Calculations on rhombohedral Ti₃WCo₈ (R3m) with EAM (force field) yield a lowest ω_opt(Γ) (< 0 if imaginary) of 62.87 cm-1.

Experimentally, unstrained CsCl (Pm-3m) has an electronic permittivity of 2.6. With DFT-PBEsol, we obtain for α-CsCl (Pm-3m) (-0.75% biaxial strain in the (111) plane) a lowest ω_opt(Γ) (< 0 if imaginary) of 90.46 cm-1 and an average high-frequency dielectric constant of 2.991.

Calculations on tetragonal Ba₂HfTe₄ (I4/mmm) with PET-OMat-S (machine-learned potential) yield a lowest ω_opt(Γ) (< 0 if imaginary) of -28.84 cm-1.

With PET-MAD-S 1.6+D3(BJ) (machine-learned potential), we obtain for tetragonal SnS₂ (tin(IV) sulfide) (P4₂/nmc) a lowest ω_opt(Γ) (< 0 if imaginary) of 42.08 cm-1.

With DFT-PBEsol, we obtain for cubic Ba₂ZrTiO₆ (Fm3̄m) ((001) in-plane biaxial strain of +1.5%, no out-of-plane cell relaxation) a lowest ω_opt(Γ) (< 0 if imaginary) of -36.08 cm-1, an average high-frequency dielectric constant of 5.710, a mean long-wavelength refractive index of 2.390 and an optical birefringence (extraordinary minus ordinary) of 0.009.

With PET-OMat-S (machine-learned potential), we obtain for β-germanium(IV) nitride a lowest ω_opt(Γ) (< 0 if imaginary) of 112.2 cm-1.

Calculations on rhombohedral Ba₂LaTaO₆ (R3̄) ((0001) in-plane biaxial strain of +3%) with DFT-PBE yield a lowest ω_opt(Γ) (< 0 if imaginary) of 72.48 cm-1.

Calculations on cubic perovskite lead metastannate (Pm3̄m) (P = 3 GPa) with DFT-PBEsol yield a lowest ω_opt(Γ) (< 0 if imaginary) of -111.9 cm-1.

Calculations on beta-vanadium(V) oxide with r2SCAN+rVV10 yield a lowest ω_opt(Γ) (< 0 if imaginary) of 101.2 cm-1.

Calculations on CdZnO2 (P3m1) with SevenNet-0 (machine-learned potential) yield a lowest ω_opt(Γ) (< 0 if imaginary) of 66.62 cm-1.

With MACE-MPA-0 (machine-learned potential), we obtain for a two-dimensional (2D) nanosheet of CrCl₃ (chromium trichloride) (biaxial strain ε∥ = +1%) a lowest ω_opt(Γ) (< 0 if imaginary) of 97.92 cm-1.

Calculations on In6Se7 (P21/m) with PET-OMAD-S (machine-learned potential) yield a lowest ω_opt(Γ) (< 0 if imaginary) of 20.60 cm-1.

Calculations on tetragonal PtAgCu₂ (P4/mmm) with EAM (force field) (remark: doubtful: it relaxed to a cell whose proportions differ from the given one's by over 8%) yield a lowest ω_opt(Γ) (< 0 if imaginary) of -52.60 cm-1.

Calculations on tetragonal LiAg₂Al (P4/mmm) with DFT (r2SCAN) yield a lowest ω_opt(Γ) (< 0 if imaginary) of 91.19 cm-1.

With DFT (LDA), we obtain for trigonal ZrTe₂ (zirconium ditelluride) (P3̄m1) ((0001) in-plane biaxial strain of -2%) a lowest ω_opt(Γ) (< 0 if imaginary) of 103.6 cm-1.

Calculations on Cu3Au-type TiPt₃ ((001) in-plane biaxial strain of +2.4%, no out-of-plane cell relaxation) with MEAM (force field) yield a lowest ω_opt(Γ) (< 0 if imaginary) of 108.1 cm-1.

Calculations on hexagonal InGaS₃ (P6₃/mmc) with SevenNet-0 (machine-learned potential) yield a lowest ω_opt(Γ) (< 0 if imaginary) of -81.90 cm-1.

With DFT-PBEsol, we obtain for trigonal KZnLaH₆ (P3m1) a lowest ω_opt(Γ) (< 0 if imaginary) of 116.8 cm-1 and an average high-frequency dielectric constant of 6.945.

With AM05, we obtain for hexagonal TiAl (titanium aluminide) (P6̄m2) a lowest ω_opt(Γ) (< 0 if imaginary) of 185.1 cm-1.

Calculations on cubic calcium titanium oxide (P = 3 GPa) with PET-OMAD-S (machine-learned potential) yield a lowest ω_opt(Γ) (< 0 if imaginary) of -122.1 cm-1.

Calculations on tetragonal TaRu₂Al (P4/mmm) (+5.4% [100]/[001] shear strain) with DFT (r2SCAN) yield a lowest ω_opt(Γ) (< 0 if imaginary) of 141.4 cm-1.

Calculations on trigonal VTaHfC₃ (P3m1) with PET-OMat-S (machine-learned potential) yield a lowest ω_opt(Γ) (< 0 if imaginary) of 108.4 cm-1.

Calculations on L12 FeCu₃ with MACE-MPA-0 (machine-learned potential) (remark: not the ground state) yield a lowest ω_opt(Γ) (< 0 if imaginary) of 150.9 cm-1.

Calculations on CrBr2 (C2/m) (at 6 GPa) with DFT (LDA) (remark: not the ground state; doubtful) yield a lowest ω_opt(Γ) (< 0 if imaginary) of 95.06 cm-1.